First-principles data

We ran r2SCAN meta-GGA on hexagonal Be3 O4 Sr1 (P6̄2c, no. 190) and found that its calculated density is 3.65 g/cm^3, its ΔE vs. competing phases is -10 meV/atom and its cohesion energy is 6.06 eV atom⁻¹.
We ran r2SCAN meta-GGA on hexagonal hafnium(112̄1) (P6/mmm, no. 191) and found that its workfunction is 3.5 eV. Measurements on Hf (P63/mmc) find a work function of 3.9 eV (commercially pure, 0.2-3% Zr).
We ran HSE06 hybrid DFT on monoclinic Ga2 O8 Sb1 Ta1 (P2/c, no. 13) and found that its theoretical energy gap is 4.7 eV.
We ran HSE06 hybrid DFT on PdAl2F8 (C2/m) and found that its theoretical minimum direct band gap is 3.93 eV.
When cubic Be27 Po1 S26 (F4̄3m, no. 216) is calculated with r2SCAN meta-GGA, the total magnetic moment per atom is 0.0 Bohr magnetons per atom.
When cubic Cs2 Gd1 H6 Na1 (Fm3̄m, no. 225) is calculated with an estimate of Ce³⁺'s light (PBEsol ΔSCF and a learned potential's force constants, scaled to measurement), the estimated Ce³⁺ 5d–4f photoluminescence (PL) energy is 2.16 eV.
When orthorhombic zinc germanium nitride (C222, no. 21) is calculated with the study of doping limits (r²SCAN, against HSE06's band edges), the p-type pinning energy relative to the VBM is 1.18 eV and the n-type doping limit below the CBM is -0.16 eV.
We ran r2SCAN meta-GGA on tetragonal Bi2 La1 Mn1 (P4/nmm, no. 129) and found that its compression modulus is 56 GPa.
When Cu24AsSe11 (P1) is calculated with r2SCAN meta-GGA, the calculated density is 6.83 g/cm^3, the ΔE vs. competing phases is 37 meV/atom, the cohesion energy is 3.56 eV atom⁻¹ and the electronic density of states at the Fermi level N(EF) is 0.16 per eV per atom.
When monoclinic Ag1 La3 O6 (P2/m, no. 10) is calculated with HSEsol, the theoretical energy gap is 2.6 eV.
We ran HSE06 hybrid DFT on tetragonal C3 Li4 N2 (P4/mmm, no. 123) and found that its theoretical minimum direct band gap is 5.10 eV.
When trigonal Mg1 Nb1 O3(0001) (P3̄c1, no. 165) is calculated with r2SCAN meta-GGA, the specific surface energy is 1.8 J m-2.
We ran HSE06 hybrid DFT on monoclinic Hf1 O5 Si1 Sr1 (C2/c, no. 15) and found that its theoretical energy gap is 6.5 eV.
We ran r2SCAN meta-GGA on Zr2N2Te (Immm) and found that its calculated density is 5.71 g/cm^3, its ΔE vs. competing phases is 18 meV/atom and its cohesion energy is 6.28 eV atom⁻¹.
We ran r2SCAN meta-GGA on Ti2ReNi2Ga (P-3m1) and found that its total magnetic moment per atom is 0.0 Bohr magnetons per atom.
When MgCdBe2S4 (Pc) (carriers: electrons) is calculated with HSE06 hybrid DFT, the HSE06 conduction-band effective mass in the light-mass direction is 0.26 mₑ, the largest principal electron effective mass (HSE06) is 0.49 mₑ, the assured m*_DOS,e (HSE06) is 0.33 mₑ, the Nv*K* (electrons, HSE06) is 1, the assured HSE06 conduction-band complexity factor is 1 and the smallest HSE06-calculated vertical energy difference between the electron band and the next band near the CB edge is 0.62 eV.